Relaxed structures from a DFT study of Si on O's site in La2O3 (Ia-3)

They can include metastable forms and reference structures, such as a clean host or a free molecule. Learned potentials proposed many of the starting structures, and made any amorphous part.

A periodic cell (La32O47Si, charge -2), relaxed in r2SCAN with forces of up to 0.18 eV/Å left:
80
Lattice="0 0 -11.3787 0 11.3787 0 11.3787 0 0" pbc="T T T"
La 5.691 5.679 -11.369
La 0.017 0.006 -11.321
La 8.481 2.5 -11.321
La 2.836 3.194 -11.322
La 11.352 5.761 -11.302
La 8.511 8.225 -11.338
O 4.114 1.454 -10.248
O 7.255 4.213 -10.157
O 1.563 7.197 -10.244
O 9.82 9.901 -10.239
O 4.566 9.716 -9.992
O 10.199 1.599 -9.909
O 1.125 4.126 -9.913
O 6.863 7.218 -9.884
O 7.11 1.14 -9.827
O 4.245 4.521 -9.786
O 1.494 10.157 -9.82
O 9.908 6.869 -9.721
La 5.718 2.834 -8.844
La 0.016 8.517 -8.834
La 2.549 5.752 -8.567
La 3.239 11.311 -8.581
La 8.8 11.338 -8.574
La 8.249 5.63 -8.467
La 5.7 8.483 -8.206
La 0.04 2.804 -8.143
O 1.519 1.065 -7.562
O 4.266 6.834 -7.254
O 7.127 10.155 -7.28
O 4.684 1.428 -7.237
O 9.967 4.507 -7.168
O 10.133 9.713 -7.223
O 6.904 4.045 -7.114
O 1.198 7.29 -7.124
O 9.654 1.357 -6.991
O 1.773 4.303 -7.025
O 7.3 7.105 -6.853
O 4.124 9.848 -6.846
La 3.05 2.628 -5.924
La 11.371 11.262 -5.864
La 5.745 5.642 -5.673
La 2.861 8.171 -5.667
La 8.553 8.804 -5.688
La 5.71 11.315 -5.67
La 8.704 3.082 -5.557
La 0.122 5.472 -5.526
Si 0.646 2.292 -4.653
O 7.287 1.416 -4.495
O 4.196 4.222 -4.546
O 9.843 7.174 -4.518
O 1.609 9.943 -4.54
O 4.232 1.145 -4.154
O 4.558 7.239 -4.21
O 6.882 9.741 -4.206
O 9.922 10.162 -4.165
O 1.505 6.859 -4.052
O 10.017 4.316 -3.998
O 7.125 4.515 -4.048
La 5.698 2.814 -3.186
La 0.011 8.543 -3.192
La 2.468 0.087 -2.894
La 3.161 5.6 -2.855
La 8.291 11.376 -2.857
La 8.796 5.791 -2.818
La 5.656 8.538 -2.516
La 11.241 3.002 -2.151
O 4.186 10.257 -1.651
O 6.847 1.571 -1.47
O 7.082 6.918 -1.526
O 1.152 9.855 -1.491
O 9.85 1.13 -1.441
O 4.531 4.067 -1.446
O 1.474 4.658 -1.431
O 10.199 7.37 -1.418
O 4.083 7.126 -1.154
O 7.277 9.928 -1.155
O 1.558 1.514 -1.129
O 9.622 4.37 -0.998
La 5.669 0.005 -0.059
La 2.819 8.865 -0.067

A periodic cell (La32O47Si), relaxed in r2SCAN with forces of up to 0.17 eV/Å left:
80
Lattice="0 0 -11.3787 0 11.3787 0 11.3787 0 0" pbc="T T T"
La 2.852 8.842 -11.376
La 8.497 2.472 -11.312
La 2.895 3.195 -11.328
La 0.003 5.733 -11.298
La 0.011 11.316 -11.311
O 4.104 1.454 -10.2
O 7.279 4.205 -10.185
O 1.561 7.199 -10.23
O 9.837 9.854 -10.245
O 10.245 1.563 -9.921
O 1.163 4.093 -9.92
O 6.859 7.256 -9.935
O 4.533 9.781 -9.93
O 7.109 1.136 -9.814
O 4.279 4.528 -9.815
O 9.914 6.866 -9.755
O 1.478 10.193 -9.747
La 5.707 2.838 -8.847
La 0.006 8.515 -8.824
La 2.604 5.757 -8.598
La 8.783 11.291 -8.603
La 8.22 5.67 -8.512
La 3.187 11.363 -8.515
La 5.7 8.517 -8.217
La 0.007 2.829 -8.143
O 9.943 4.553 -7.277
O 1.484 1.123 -7.223
O 4.578 1.562 -7.161
O 4.271 6.87 -7.241
O 7.118 10.172 -7.246
O 9.576 1.339 -7.055
O 6.865 4.076 -7.134
O 1.208 7.29 -7.129
O 10.165 9.745 -7.149
O 1.85 4.304 -7.05
O 7.288 7.135 -6.854
O 4.113 9.904 -6.848
La 2.936 2.639 -5.792
La 11.256 11.323 -5.787
La 8.573 3.067 -5.711
La 0.131 5.629 -5.712
La 5.748 5.688 -5.662
La 2.873 8.219 -5.672
La 8.519 8.808 -5.664
La 5.681 11.353 -5.67
Si 0.069 2.757 -4.802
O 7.251 1.436 -4.523
O 4.173 4.235 -4.549
O 9.835 7.093 -4.535
O 1.573 10.007 -4.528
O 4.547 7.269 -4.209
O 6.85 9.776 -4.206
O 4.14 1.179 -4.117
O 10.332 3.994 -4.08
O 7.213 4.491 -4.089
O 1.5 6.867 -4.105
O 9.905 10.159 -4.124
La 5.698 2.828 -3.183
La 0.012 8.517 -3.189
La 8.249 0.005 -2.846
La 3.166 5.653 -2.839
La 8.902 5.671 -2.843
La 2.546 11.331 -2.804
La 5.71 8.508 -2.511
La 11.358 2.865 -2.043
O 7.187 6.831 -1.623
O 4.208 10.218 -1.628
O 6.843 1.57 -1.468
O 4.55 4.088 -1.473
O 10.232 7.282 -1.465
O 1.193 9.771 -1.461
O 9.881 1.085 -1.446
O 1.503 4.608 -1.45
O 7.275 9.913 -1.151
O 1.635 1.431 -1.135
O 4.122 7.134 -1.145
O 9.72 4.27 -1.043
La 5.735 5.664 -0.026
La 8.543 8.191 -0.012
La 5.673 11.376 -0.017

A periodic cell (La32O47Si, charge +2), relaxed in r2SCAN with forces of up to 0.22 eV/Å left:
80
Lattice="0 0 -11.3787 0 11.3787 0 11.3787 0 0" pbc="T T T"
La 5.678 0.034 -11.353
La 8.539 8.232 -11.376
La 0.024 5.75 -11.334
La 2.983 8.759 -11.269
O 9.848 9.933 -10.264
O 4.115 1.501 -10.214
O 7.36 4.207 -10.234
O 1.606 7.131 -10.159
O 10.256 1.572 -10.037
O 1.186 4.124 -9.918
O 6.862 7.269 -9.917
O 4.607 9.879 -9.862
O 7.19 1.203 -9.828
O 4.275 4.54 -9.799
O 9.929 6.865 -9.782
O 1.476 10.245 -9.753
La 5.74 2.883 -8.874
La 0.018 8.52 -8.882
La 3.195 0.031 -8.57
La 8.857 0.014 -8.61
La 2.563 5.692 -8.517
La 8.232 5.703 -8.529
La 11.372 2.884 -8.252
La 5.716 8.548 -8.212
O 9.929 4.527 -7.269
O 4.269 6.867 -7.269
O 7.145 10.26 -7.281
O 1.501 1.245 -7.237
O 4.526 1.672 -7.167
O 1.191 7.316 -7.157
O 10.177 9.75 -7.174
O 6.901 4.116 -7.142
O 9.837 1.431 -6.933
O 4.083 9.948 -6.886
O 1.578 4.254 -6.847
O 7.332 7.2 -6.836
La 0.073 11.278 -5.985
La 2.944 2.609 -5.783
La 5.622 0.014 -5.743
La 8.575 3.154 -5.68
La 5.744 5.726 -5.692
La 11.376 5.781 -5.722
La 2.871 8.223 -5.699
La 8.492 8.889 -5.705
O 7.145 1.504 -4.586
O 4.117 4.277 -4.575
O 1.592 9.956 -4.57
O 9.805 7.271 -4.503
O 6.795 9.813 -4.259
O 10.294 4.185 -4.235
O 4.552 7.296 -4.232
O 4.067 1.224 -4.143
O 7.194 4.537 -4.113
O 1.473 6.881 -4.103
O 9.917 10.555 -4.025
La 5.638 2.911 -3.21
La 0.083 8.542 -3.077
Si 10.936 0.185 -3.029
La 7.875 0.04 -2.87
La 3.208 5.756 -2.854
La 8.871 5.76 -2.869
La 2.552 11.266 -2.759
La 0.04 3.116 -2.493
La 5.698 8.506 -2.505
O 9.924 1.122 -1.964
O 1.501 4.642 -1.563
O 7.193 6.862 -1.589
O 4.291 10.223 -1.575
O 6.821 1.647 -1.475
O 4.527 4.132 -1.487
O 10.227 7.294 -1.45
O 1.443 9.478 -1.337
O 1.606 1.506 -1.218
O 9.845 4.217 -1.189
O 4.189 7.127 -1.154
O 7.246 9.929 -1.143
La 8.54 2.538 -0.016
La 2.872 3.202 -0.004
La 5.746 5.666 -0.016
La 0.11 11.287 -0.032

A periodic cell (La32O47Si, charge +4), relaxed in r2SCAN with forces of up to 0.19 eV/Å left:
80
Lattice="0 0 -11.3787 0 11.3787 0 11.3787 0 0" pbc="T T T"
La 8.48 2.548 -11.374
La 5.668 0.017 -11.335
La 0.012 5.691 -11.307
La 2.955 8.798 -11.278
La 0.087 0.151 -11.153
O 4.104 1.465 -10.205
O 7.345 4.22 -10.246
O 1.601 7.172 -10.225
O 9.865 10.003 -10.205
O 10.183 1.669 -9.945
O 1.206 4.099 -9.912
O 6.914 7.303 -9.936
O 4.522 9.761 -9.919
O 7.15 1.177 -9.821
O 4.287 4.56 -9.803
O 9.943 6.897 -9.791
O 1.511 10.226 -9.841
La 5.731 2.898 -8.872
La 0.016 8.522 -8.87
La 3.209 0.014 -8.539
La 8.822 0.02 -8.539
La 2.577 5.713 -8.547
La 8.247 5.706 -8.546
La 0.017 2.895 -8.202
La 5.726 8.521 -8.226
O 9.938 4.519 -7.287
O 4.287 6.857 -7.286
O 7.152 10.235 -7.264
O 1.522 1.201 -7.201
O 4.561 1.639 -7.185
O 6.907 4.116 -7.15
O 1.201 7.311 -7.175
O 10.201 9.758 -7.119
O 9.872 1.411 -6.861
O 1.608 4.255 -6.871
O 4.116 9.94 -6.89
O 7.343 7.196 -6.849
La 3.013 2.653 -5.853
La 0.093 11.253 -5.923
La 0.021 5.72 -5.772
La 5.666 0.002 -5.742
La 8.575 3.141 -5.69
La 5.755 5.719 -5.702
La 2.907 8.197 -5.712
La 8.477 8.858 -5.708
O 7.179 1.479 -4.559
O 4.156 4.264 -4.576
O 9.814 7.227 -4.51
O 1.639 9.932 -4.535
O 10.33 4.119 -4.257
O 4.085 1.263 -4.175
O 4.57 7.279 -4.219
O 6.819 9.809 -4.234
O 7.218 4.528 -4.111
O 1.509 6.798 -4.149
O 10.027 10.439 -3.839
La 5.685 2.919 -3.203
La 0.044 8.329 -3.21
La 2.655 0.015 -2.854
Si 11.017 0.068 -2.909
La 3.231 5.711 -2.856
La 7.916 0.013 -2.847
La 8.866 5.699 -2.849
La 0.067 3.079 -2.483
La 5.682 8.496 -2.495
O 0.462 10.364 -1.883
O 10.037 0.94 -1.848
O 1.5 4.629 -1.56
O 7.212 6.879 -1.604
O 4.103 10.178 -1.551
O 6.814 1.596 -1.465
O 4.574 4.15 -1.484
O 10.301 7.251 -1.458
O 1.648 1.556 -1.262
O 9.851 4.15 -1.203
O 4.134 7.167 -1.127
O 7.187 9.926 -1.142
La 2.914 3.217 -0.001
La 5.754 5.714 -0.002
La 8.578 8.261 -0.015

A periodic cell (La32O47Si, charge -1, atomic moments summing to 0.4 μB), relaxed in r2SCAN with forces of up to 0.24 eV/Å left:
80
Lattice="0 0 -11.3787 0 11.3787 0 11.3787 0 0" pbc="T T T"
La 8.48 2.474 -11.303
La 2.89 3.195 -11.321
La 0.003 5.754 -11.29
La 0.005 11.318 -11.311
O 4.116 1.455 -10.21
O 7.266 4.203 -10.173
O 1.579 7.191 -10.218
O 9.826 9.863 -10.23
O 4.549 9.761 -9.954
O 10.229 1.57 -9.926
O 1.155 4.102 -9.931
O 6.861 7.25 -9.93
O 7.1 1.133 -9.81
O 4.279 4.529 -9.815
O 1.482 10.172 -9.779
O 9.915 6.871 -9.74
La 5.7 2.839 -8.826
La 0.016 8.519 -8.812
La 2.6 5.734 -8.572
La 8.797 11.318 -8.575
La 8.228 5.66 -8.502
La 3.196 11.352 -8.534
La 0.018 2.833 -8.172
La 5.705 8.511 -8.21
O 1.486 1.119 -7.368
O 9.942 4.545 -7.252
O 4.276 6.863 -7.254
O 7.127 10.169 -7.26
O 4.599 1.513 -7.18
O 10.169 9.749 -7.165
O 6.881 4.068 -7.126
O 1.781 4.304 -7.06
O 1.218 7.286 -7.129
O 9.604 1.368 -7.037
O 7.287 7.124 -6.858
O 4.12 9.889 -6.853
La 2.904 2.618 -5.807
La 11.293 11.371 -5.77
La 8.603 3.064 -5.675
La 0.146 5.606 -5.687
La 5.726 5.664 -5.678
La 2.877 8.214 -5.675
La 8.535 8.814 -5.68
La 5.684 11.35 -5.678
Si 0.142 2.753 -4.725
O 7.252 1.429 -4.523
O 4.183 4.229 -4.53
O 9.831 7.104 -4.535
O 1.586 9.978 -4.525
O 4.549 7.255 -4.216
O 6.864 9.765 -4.213
O 4.177 1.163 -4.117
O 10.287 4.033 -4.082
O 7.201 4.5 -4.09
O 1.5 6.888 -4.095
O 9.903 10.152 -4.126
La 5.694 2.823 -3.192
La 0.006 8.53 -3.191
La 8.264 0.006 -2.853
La 3.146 5.623 -2.861
La 8.894 5.678 -2.85
La 2.53 11.36 -2.831
La 5.704 8.507 -2.527
La 11.323 2.9 -2.014
O 7.177 6.84 -1.614
O 4.211 10.214 -1.639
O 6.843 1.571 -1.464
O 4.55 4.081 -1.463
O 10.226 7.294 -1.455
O 1.178 9.782 -1.463
O 9.866 1.083 -1.43
O 1.5 4.631 -1.425
O 4.123 7.126 -1.151
O 1.623 1.442 -1.126
O 7.276 9.909 -1.149
O 9.68 4.308 -1.012
La 5.733 5.665 -0.024
La 8.539 8.196 -0.005
La 2.852 8.838 -0.02
La 5.672 11.375 -0.033

A periodic cell (La32O47Si, charge +1, atomic moments summing to 0.5 μB), relaxed in r2SCAN:
80
Lattice="0 0 -11.3787 0 11.3787 0 11.3787 0 0" pbc="T T T"
La 2.858 8.834 -11.373
La 8.493 2.476 -11.32
La 2.906 3.187 -11.32
La 0.012 5.743 -11.293
La 0.016 11.314 -11.315
O 4.112 1.452 -10.195
O 7.277 4.207 -10.19
O 1.584 7.183 -10.205
O 9.836 9.861 -10.244
O 10.24 1.564 -9.924
O 1.169 4.092 -9.905
O 6.859 7.261 -9.935
O 4.528 9.784 -9.925
O 7.115 1.139 -9.815
O 4.273 4.528 -9.807
O 9.919 6.866 -9.757
O 1.479 10.198 -9.752
La 5.706 2.839 -8.859
La 0.01 8.523 -8.845
La 2.597 5.726 -8.567
La 8.781 11.297 -8.601
La 8.216 5.684 -8.527
La 3.185 11.362 -8.523
La 0.006 2.824 -8.154
La 5.695 8.517 -8.216
O 9.926 4.545 -7.269
O 1.488 1.129 -7.197
O 4.581 1.572 -7.154
O 4.26 6.867 -7.237
O 7.124 10.169 -7.246
O 6.856 4.08 -7.138
O 1.194 7.303 -7.129
O 10.185 9.736 -7.147
O 9.575 1.332 -7.025
O 1.77 4.314 -6.964
O 7.285 7.133 -6.854
O 4.111 9.911 -6.851
La 2.984 2.614 -5.799
La 8.506 3.08 -5.755
La 0.088 5.734 -5.764
La 11.269 11.282 -5.809
La 5.734 5.7 -5.664
La 2.883 8.226 -5.667
La 8.508 8.812 -5.67
La 5.69 11.339 -5.67
Si 0.062 2.765 -4.846
O 7.256 1.437 -4.528
O 4.171 4.232 -4.54
O 9.826 7.079 -4.537
O 1.569 10.005 -4.533
O 4.542 7.27 -4.207
O 6.855 9.774 -4.206
O 4.14 1.19 -4.128
O 10.39 3.914 -4.075
O 7.235 4.487 -4.108
O 1.482 6.863 -4.118
O 9.911 10.178 -4.129
La 5.709 2.834 -3.175
La 0.013 8.524 -3.176
La 3.17 5.668 -2.841
La 8.887 5.673 -2.819
La 2.563 11.32 -2.802
La 8.234 11.377 -2.838
La 5.705 8.512 -2.51
La 11.375 2.869 -2.011
O 7.191 6.827 -1.628
O 4.213 10.213 -1.622
O 9.899 1.099 -1.476
O 6.843 1.563 -1.467
O 4.548 4.095 -1.471
O 1.502 4.594 -1.456
O 10.227 7.275 -1.467
O 1.195 9.767 -1.462
O 4.122 7.131 -1.154
O 7.277 9.91 -1.156
O 1.649 1.423 -1.14
O 9.738 4.271 -1.044
La 5.73 5.669 -0.021
La 8.543 8.195 -0.008
La 5.674 11.37 -0.012

A periodic cell (La32O47Si, charge +3, atomic moments summing to 0.3 μB), relaxed in r2SCAN with forces of up to 0.18 eV/Å left:
80
Lattice="0 0 -11.3787 0 11.3787 0 11.3787 0 0" pbc="T T T"
La 5.651 0.029 -11.344
La 0.001 5.677 -11.326
La 2.919 8.824 -11.313
La 0.094 0.154 -11.13
O 7.342 4.221 -10.255
O 4.098 1.472 -10.208
O 1.587 7.181 -10.236
O 9.851 10 -10.183
O 10.179 1.679 -9.935
O 1.203 4.114 -9.916
O 6.917 7.3 -9.94
O 4.516 9.749 -9.943
O 7.147 1.175 -9.823
O 4.283 4.562 -9.81
O 9.936 6.898 -9.792
O 1.506 10.211 -9.829
La 5.724 2.891 -8.872
La 0.012 8.524 -8.855
La 2.577 5.729 -8.56
La 3.215 0.012 -8.529
La 8.833 0.033 -8.526
La 8.245 5.704 -8.55
La 0.025 2.905 -8.21
La 5.729 8.524 -8.234
O 1.52 1.204 -7.266
O 9.945 4.535 -7.287
O 4.287 6.867 -7.287
O 7.178 10.215 -7.279
O 4.603 1.572 -7.213
O 6.899 4.125 -7.162
O 1.196 7.3 -7.168
O 10.235 9.799 -7.095
O 9.867 1.443 -6.858
O 1.629 4.269 -6.904
O 7.355 7.203 -6.859
O 4.129 9.924 -6.889
La 3.034 2.692 -5.854
La 0.104 11.335 -5.875
La 5.682 0.006 -5.746
La 8.567 3.162 -5.693
La 0.038 5.683 -5.745
La 5.763 5.733 -5.702
La 2.897 8.21 -5.711
La 8.508 8.862 -5.705
O 7.23 1.476 -4.561
O 4.193 4.273 -4.583
O 9.832 7.222 -4.517
O 1.637 9.947 -4.539
O 4.21 1.219 -4.181
O 10.25 4.142 -4.238
O 4.56 7.28 -4.224
O 6.837 9.782 -4.236
O 7.204 4.541 -4.115
O 1.521 6.792 -4.148
O 10.002 10.389 -3.792
La 5.699 2.908 -3.214
La 0.052 8.323 -3.209
Si 10.994 0.017 -2.852
La 2.624 0.097 -2.897
La 3.225 5.682 -2.862
La 8.864 5.696 -2.851
La 7.903 11.375 -2.841
La 0.086 3.037 -2.534
La 5.663 8.497 -2.5
O 10.005 0.89 -1.796
O 0.45 10.314 -1.828
O 1.49 4.625 -1.555
O 7.197 6.884 -1.597
O 4.078 10.205 -1.579
O 6.818 1.597 -1.463
O 4.577 4.139 -1.485
O 10.291 7.252 -1.462
O 1.618 1.543 -1.201
O 9.835 4.16 -1.209
O 4.118 7.17 -1.129
O 7.164 9.92 -1.13
La 8.493 2.549 -0.004
La 2.896 3.219 -0.007
La 5.743 5.714 -0.006
La 8.58 8.266 -0.017

A periodic cell (La32O47Si, charge +6), relaxed in r2SCAN with forces of up to 0.18 eV/Å left:
80
Lattice="0 0 -11.3787 0 11.3787 0 11.3787 0 0" pbc="T T T"
La 5.759 5.745 -11.354
La 8.562 8.249 -11.354
La 5.688 0.014 -11.32
La 8.482 2.593 -11.328
La 2.992 3.316 -11.275
La 0.009 5.702 -11.279
La 2.955 8.814 -11.252
La 11.345 0.036 -10.949
O 4.015 1.444 -10.266
O 7.319 4.229 -10.212
O 1.594 7.168 -10.208
O 9.832 10.005 -10.151
O 10.178 1.668 -9.883
O 1.215 4.092 -9.892
O 6.914 7.308 -9.907
O 4.517 9.772 -9.889
O 7.13 1.198 -9.773
O 4.249 4.541 -9.82
O 9.943 6.877 -9.773
O 1.476 10.201 -9.745
La 5.725 2.896 -8.838
La 0.006 8.471 -8.801
La 3.213 0.007 -8.489
La 8.778 0.05 -8.455
La 2.558 5.708 -8.519
La 8.234 5.705 -8.525
La 0.023 2.91 -8.154
La 5.716 8.517 -8.208
O 9.933 4.534 -7.27
O 4.288 6.833 -7.295
O 7.153 10.22 -7.258
O 1.515 1.195 -7.173
O 4.538 1.651 -7.167
O 1.21 7.282 -7.165
O 6.888 4.099 -7.143
O 10.188 9.771 -7.088
O 9.862 1.422 -6.807
O 1.598 4.262 -6.817
O 7.338 7.183 -6.817
O 4.134 9.948 -6.81
La 0.076 11.28 -5.904
La 5.744 0.043 -5.753
La 2.983 2.642 -5.785
La 11.375 5.761 -5.77
La 8.546 3.176 -5.687
La 5.736 5.698 -5.689
La 2.937 8.136 -5.729
La 8.458 8.838 -5.707
O 1.644 9.806 -4.571
O 7.244 1.495 -4.513
O 4.153 4.244 -4.524
O 9.843 7.305 -4.461
O 10.239 4.223 -4.261
O 4.19 1.242 -4.167
O 4.577 7.278 -4.19
O 6.87 9.853 -4.195
O 7.195 4.56 -4.093
O 1.486 6.753 -4.089
O 10.221 10.576 -3.705
O 0.754 1.09 -3.609
La 5.728 2.923 -3.158
La 0.082 8.323 -3.168
La 2.859 11.113 -3.152
La 7.992 0.032 -2.822
La 3.248 5.701 -2.826
La 8.811 5.778 -2.842
Si 11.162 0.098 -2.724
La 11.332 3.246 -2.605
La 5.719 8.504 -2.477
O 0.743 10.519 -1.785
O 10.242 1.034 -1.746
O 7.204 6.906 -1.551
O 1.525 4.474 -1.536
O 4.147 10.178 -1.534
O 6.889 1.592 -1.434
O 4.59 4.15 -1.431
O 10.325 7.293 -1.42
O 9.797 4.221 -1.215
O 4.131 7.183 -1.105
O 7.238 9.947 -1.128

A periodic cell (La32O47Si, charge +5, atomic moments summing to 0.3 μB), relaxed in r2SCAN:
80
Lattice="0 0 -11.3787 0 11.3787 0 11.3787 0 0" pbc="T T T"
La 5.77 5.732 -11.351
La 8.573 8.262 -11.358
La 5.668 0.041 -11.321
La 8.482 2.585 -11.329
La 2.979 3.29 -11.297
La 0.024 5.7 -11.284
La 2.968 8.804 -11.248
La 0.001 0.055 -11.013
O 4.098 1.495 -10.184
O 7.342 4.233 -10.208
O 1.607 7.172 -10.196
O 9.847 10.004 -10.153
O 10.18 1.658 -9.903
O 1.227 4.108 -9.882
O 6.922 7.309 -9.905
O 4.528 9.779 -9.897
O 7.149 1.19 -9.782
O 4.282 4.56 -9.789
O 9.951 6.886 -9.768
O 1.49 10.207 -9.765
La 5.741 2.896 -8.831
La 0.017 8.489 -8.809
La 3.223 0.024 -8.504
La 8.794 0.039 -8.472
La 2.575 5.714 -8.51
La 8.255 5.708 -8.515
La 0.025 2.903 -8.175
La 5.728 8.526 -8.207
O 9.948 4.527 -7.262
O 4.3 6.848 -7.274
O 1.523 1.204 -7.189
O 4.547 1.658 -7.152
O 1.216 7.296 -7.15
O 7.16 10.223 -7.248
O 6.912 4.112 -7.125
O 10.187 9.758 -7.087
O 9.867 1.421 -6.825
O 1.609 4.255 -6.828
O 7.343 7.19 -6.819
O 4.134 9.948 -6.845
La 0.095 11.274 -5.909
La 2.993 2.643 -5.788
La 0.018 5.742 -5.758
La 5.712 0.031 -5.745
La 8.563 3.166 -5.673
La 5.759 5.708 -5.675
La 2.935 8.175 -5.701
La 8.471 8.838 -5.698
O 7.221 1.493 -4.523
O 4.163 4.25 -4.536
O 9.842 7.275 -4.472
O 1.653 9.844 -4.533
O 4.169 1.225 -4.172
O 10.285 4.192 -4.232
O 4.589 7.273 -4.193
O 6.855 9.833 -4.208
O 7.211 4.545 -4.077
O 1.508 6.768 -4.106
O 10.131 10.521 -3.755
O 0.609 1.062 -3.699
La 5.701 2.918 -3.161
La 0.082 8.321 -3.18
La 2.791 11.231 -3.022
La 7.947 0.026 -2.82
Si 11.062 0.067 -2.776
La 3.253 5.707 -2.821
La 8.834 5.753 -2.832
La 0.008 3.196 -2.546
La 5.712 8.498 -2.48
O 10.142 0.999 -1.79
O 0.612 10.466 -1.836
O 7.221 6.899 -1.552
O 1.526 4.566 -1.524
O 4.141 10.161 -1.542
O 6.864 1.607 -1.434
O 4.599 4.164 -1.432
O 10.323 7.283 -1.424
O 9.814 4.202 -1.197
O 4.149 7.179 -1.094
O 7.212 9.945 -1.114

A periodic cell (La32O47Si, charge +1, atomic moments summing to 0.3 μB), relaxed in r2SCAN with forces of up to 0.10 eV/Å left:
80
Lattice="0 0 -11.3787 0 11.3787 0 11.3787 0 0" pbc="T T T"
La 8.532 8.231 -11.376
La 5.675 0.034 -11.344
La 0.017 5.736 -11.347
La 2.968 8.767 -11.286
O 4.113 1.499 -10.218
O 7.361 4.21 -10.243
O 1.598 7.142 -10.164
O 9.834 9.925 -10.242
O 10.253 1.58 -10.024
O 1.186 4.133 -9.922
O 6.855 7.266 -9.919
O 4.604 9.872 -9.868
O 7.194 1.204 -9.828
O 4.276 4.543 -9.81
O 9.923 6.874 -9.78
O 1.478 10.224 -9.755
La 5.737 2.88 -8.877
La 0.02 8.519 -8.86
La 3.189 0.036 -8.559
La 8.867 0.022 -8.599
La 2.57 5.706 -8.532
La 8.237 5.703 -8.532
La 0.01 2.892 -8.257
La 5.72 8.555 -8.213
O 1.504 1.254 -7.254
O 9.937 4.534 -7.271
O 4.274 6.878 -7.273
O 7.164 10.251 -7.29
O 4.573 1.61 -7.2
O 6.893 4.129 -7.153
O 10.209 9.786 -7.155
O 1.19 7.302 -7.147
O 9.83 1.457 -6.928
O 1.603 4.269 -6.894
O 4.085 9.938 -6.884
O 7.347 7.211 -6.848
La 0.066 11.345 -5.926
La 2.969 2.676 -5.802
La 5.628 0.016 -5.746
La 8.564 3.166 -5.682
La 0.025 5.727 -5.69
La 5.756 5.747 -5.691
La 2.862 8.226 -5.695
La 8.525 8.897 -5.7
O 7.165 1.5 -4.587
O 4.175 4.289 -4.598
O 1.596 9.974 -4.567
O 9.816 7.258 -4.508
O 6.799 9.787 -4.257
O 4.138 1.197 -4.157
O 10.213 4.183 -4.226
O 4.54 7.296 -4.231
O 7.182 4.551 -4.11
O 1.48 6.884 -4.101
O 9.878 10.512 -4.025
La 5.646 2.905 -3.218
La 0.082 8.54 -3.074
Si 10.872 0.142 -2.98
La 7.854 0.023 -2.867
La 3.182 5.709 -2.867
La 8.875 5.752 -2.864
La 2.564 11.31 -2.78
La 0.055 3.073 -2.54
La 5.679 8.497 -2.502
O 9.884 1.118 -1.918
O 7.182 6.863 -1.588
O 4.296 10.242 -1.584
O 6.815 1.641 -1.471
O 4.528 4.117 -1.489
O 1.491 4.642 -1.528
O 10.222 7.307 -1.445
O 1.452 9.501 -1.359
O 1.593 1.486 -1.188
O 9.835 4.241 -1.184
O 4.174 7.116 -1.158
O 7.234 9.922 -1.132
La 8.56 2.539 -0.035
La 2.855 3.2 -0.007
La 5.74 5.663 -0.025
La 0.098 11.277 -0.022
